Calculated properties

Compound  Space group  System  measured  Functional  Remark  Result
AgIn2LiSSe3  P1  -  -  HSE12s  -  conduction-band effective mass 0.19 m_e
PtS6SnZr  Cm  -  -  optPBE-vdW  -  average volume per atom 22.4 Å³/atom
HgSnYb  P63mc  -  -  DFT (PBEsol)  without LO-TO splitting  highest optical phonon frequency at Γ 142 cm^-1
InLaCuGa2  I-4m2  -  -  hybrid DFT (HSE06)  -  theoretical VBM–CBM gap 0.00 eV
Pt5Se6Te4  P3m1  +2.25% uniaxial strain along [11-20], other dimensions held  -  rVV10  -  min. optical phonon freq. at Γ (imag. as negative) 18.03 cm^-1
LaPdSi  P-6m2  -2.4% uniaxial strain along [1-100]  -  HISS+SOC  -  electronic density of states near the Fermi level (within about 0.2 eV) 0.465 states/eV per atom; Fermi velocity averaged over the Fermi surface 5.962 10⁵ m/s; strain energy 3.495 meV per atom; axial stress under uniaxial loading (tensile positive) -1.996 GPa
BiCa2MgN  P4/mmm  -  -  DFT (r2SCAN)  -  E_f -1.03 eV per atom
AuBa8Cu3  C2/m  -  -  PET-MAD-S 1.6 (machine-learned potential)  -  transverse sound velocity vt of the polycrystalline aggregate 1.401 km s⁻¹; Debye temperature derived from elastic moduli 135.0 K
ordered In0.25Ga0.75N  Pmm2  -  -  GFN1-xTB (tight binding)  -  average volume per atom 13.8 Å³/atom
AlLa2  C2/c  -  -  MS2  doubtful: it includes the strain energy of another functional's geometry  E_f -0.24 eV per atom
ordered ZnS0.25Se0.75  Cm  (001) plane strained biaxially by -0.5%  -  DFT (r2SCAN)  -  average volume per atom 21.8 Å³/atom
Cl3MgTl  Pm-3m  -  -  TPSS  -  average volume per atom 24.9 Å³/atom
ordered Nb0.5Ta1.5Ru  Amm2  -  -  DFT (LDA)  doubtful: it includes the strain energy of another functional's geometry  E_f -0.23 eV per atom
O6PdV2  C2/m  -  -  DFT (PBEsol)  -  average nearest-neighbor distance at the 4-coordinate Pd site 1.936 angstrom
SeV  P63/mmc  (0001) plane strained biaxially by -0.8%  unstrained SeV (P63/mmc): volume = 16.59 Å³/atom (diffraction)  DFT (r2SCAN)  not the ground state  average volume per atom 19.1 Å³/atom
Ba2S2Se2Zr  I4/mmm  -  -  DFT (PBEsol)  -  arithmetic mean of the Voigt and Reuss shear moduli 28.56 GPa; VRH-averaged elastic modulus E 73.54 GPa; elastic stiffness coefficient c11 126.8 GPa; elastic stiffness coefficient c12 28.69 GPa; elastic stiffness coefficient c13 26.50 GPa